DFT results

DFT-LDA predicts that ScAgCuIn (space group F-43m) has a density of states within about 0.2 eV of the Fermi energy of 0.395 states/eV per atom and a mean magnitude of the group velocity on the Fermi surface of 5.957 10⁵ m/s.
GGA-PBEsol gives Li2LuO6Br (space group R-3) (under an applied pressure of 8 GPa) a total (electronic + ionic) dielectric constant of 14.
HSE predicts that GdIr2Si2 (space group I4/mmm) has a calculated bandgap of 0.0 eV.
GGA-PBEsol gives Nb2RuAg (space group P4/mmm) a compression modulus of 213 GPa.
GLLB-SC gives AlBP2 (space group Pmn21) (under uniaxial strain of +1.5% in the [100] direction) a calculated minimum direct energy gap of 1.172 eV.
r²SCAN+rVV10 predicts that TlCdFBr2 (space group P21/m) (+1% (001) biaxial strain) has an atomic volume of 27 Å^3/atom.
Experiment gives unstrained NiSi2 (Fm-3m) a plasma energy of 4.6 eV (Drude fit to optical constants). Experiment gives unstrained NiSi2 (Fm-3m) a plasma energy of 4.6 eV. DFT-LDA gives NiSi2 (space group Fm-3m) (-1% biaxial strain in the (001) plane) a density of states within about 0.2 eV of the Fermi energy of 0.292 states/eV per atom, a mean magnitude of the group velocity on the Fermi surface of 6.607 10⁵ m/s, a direction-averaged Drude plasma frequency of 5.702 eV, an ab-plane unscreened plasma frequency of 5.643 eV, a ħω_p,c of 5.816 eV and a (ρλ)_avg over directions of 12.29 10⁻¹⁶ Ω m².
HSE predicts that RbCd4P2As (space group R-3m) (+1.5% biaxial strain in the (0001) plane) has a calculated bandgap of 0.5 eV.
r²SCAN gives CdTi4SnC2 (space group P-6m2) a basal-plane ρe-ph at room temperature of 12.04 uOhm cm, a phonon resistivity ρph parallel to c at room temperature of 89.38 uOhm cm, an e-ph coupling constant of 0.178 and an electronic MFP λe (T = 300 K) of 11.79 nm.
HSE predicts that YPdCu4 (space group R3m) has a minimum optical phonon frequency ω_min at the Γ point (imaginary modes negative) of 77.42 cm-1.
r²SCAN gives LaYS2 (space group R-3m) a cell parameter a of 3.996 Å, a lattice parameter c of 20.15 Å, a ρ_calc of 5.218 g cm⁻³ and an average distance from each atom to its closest neighbor of 2.813 Å.
r²SCAN predicts that Mg2InGa3O8 (space group R-3m) has a ρ_calc of 5.416 g cm⁻³, an average distance from each atom to its closest neighbor of 2.000 Å, a cell parameter a of 5.958 Å, a lattice parameter c of 14.97 Å and an average of the 4 shortest interatomic distances from the Mg site of 1.993 Å.